Simulation summary

Q: What does DFT-r2SCAN give for orthorhombic YLaGe₃ (Cmcm)?
A: The volume is 24 Å³/atom.

Q: What does DFT-PBE give for trigonal K₃P₂Cl₉ (P321)?
A: The volume is 34 Å³/atom.

Q: What does DFT-PBE give for rhombohedral Mn₂Eu₇S₁₀ (R-3m)?
A: The volume is 25 Å³/atom.

Q: What does DFT-PBE give for hexagonal SrKSb (P6₃/mmc)?
A: The volume is 36 Å³/atom.

Q: What does DFT-r2SCAN give for tetragonal Os₃ThNdSi₃ (P4/nmm)?
A: The volume is 19 Å³/atom.

Q: What does DFT-r2SCAN give for GdTh2Si6 (P6/mmm)?
A: The volume is 20 Å³/atom.

When NaBS2 (R-3c) is measured, the volume is 20.65 Å³/atom (diffraction).
Task: estimate the DFT-r2SCAN result for rhombohedral NaBS₂ (R-3c).
Answer: volume 20 Å³/atom

Task: estimate the DFT-PBE result for Ta3NbIrPt3 (Pmm2) (no spin).
Answer: volume 16 Å³/atom

Task: estimate the DFT-r2SCAN result for tetragonal Ag₂KF₄ (I4/mmm).
Answer: volume 17 Å³/atom

Q: What does r2SCAN+U give for rhombohedral V₂TaCrO₆ (R3)?
A: The volume is 11 Å³/atom.

Task: estimate the DFT-PBE result for orthorhombic SnTiCuS₄ (Imma).
Answer: volume 20 Å³/atom

Task: estimate the DFT-r2SCAN result for orthorhombic GaNaH₂ (Cmcm).
Answer: volume 14 Å³/atom

Task: estimate the DFT-PBE result for orthorhombic IrEuGe (Pnma).
Answer: volume 20 Å³/atom

In experiments on Sb2O3 (Fd-3m), the volume is 17.17 Å³/atom (diffraction).
Task: estimate the DFT-r2SCAN result for Sb2O3 (P21/c).
Answer: volume 19 Å³/atom

Task: estimate the r2SCAN+rVV10 result for trigonal Be₃SbN₃ (P-3).
Answer: volume 11 Å³/atom

Q: What does DFT-r2SCAN give for trigonal Mg₄YbBaP₄ (P-3m1)?
A: The volume is 23 Å³/atom.

Q: What does DFT-r2SCAN give for orthorhombic VMnMgTe₃ (Amm2)?
A: The volume is 25 Å³/atom.

Task: estimate the r2SCAN+rVV10 result for tetragonal Tl₂SeCl₄ (P4/mmm).
Answer: volume 30 Å³/atom

Task: estimate the r2SCAN+U result for rhombohedral NiLi₂IO₆ (R3).
Answer: volume 10 Å³/atom

Task: estimate the HSEsol result for rhombohedral CaTlI₃ (R-3).
Answer: volume 43 Å³/atom

Task: estimate the DFT-r2SCAN result for orthorhombic YAgSe₂ (P2₁2₁2₁).
Answer: volume 25 Å³/atom

Task: estimate the DFT-r2SCAN result for orthorhombic In₂IrLa (Cmcm).
Answer: volume 23 Å³/atom

Q: What does r2SCAN+U give for orthorhombic Fe₂AsO₆ (Pmn2₁)?
A: The volume is 10 Å³/atom.

Q: What does DFT-r2SCAN give for monoclinic KB₃O₅ (Cc)?
A: The volume is 14 Å³/atom.